Computed values

At the r2SCAN level, tetragonal LaAg4Zn4In4 [I4/mcm, No. 140] shows a volume of 20.2 Å^3/atom.
According to r2SCAN, tetragonal GeSi7C8 [P-4m2, No. 115] has a volume of 10.5 Å^3/atom.
At the r2SCAN level, tetragonal SrBiHfO4 [I4mm, No. 107] shows a volume of 15.4 Å^3/atom.
According to r2SCAN, triclinic Cs3Ge [P1, No. 1] has a volume of 84.1 Å^3/atom.
At the HSE06 level, monoclinic CuSbTeSe [P21/m, No. 11] shows a volume of 26.8 Å^3/atom.
At the r²SCAN+rVV10 level, rhombohedral Ag3Cd3Ga11Te20 [R3, No. 146] shows a volume of 30.3 Å^3/atom.
Experimentally, CsAlO2 (Fd-3m) has a volume of 16.60 Å³/atom (diffraction). At the r²SCANh level, cubic CsAlO2 [Fd-3m, No. 227] shows a volume of 16.6 Å^3/atom.
When K3V5O14 (P31m) is measured, the volume is 14.72 Å³/atom (100 K, diffraction). At the r²SCAN+rVV10 level, trigonal K3V5O14 [P31m, No. 157] shows a volume of 14.3 Å^3/atom.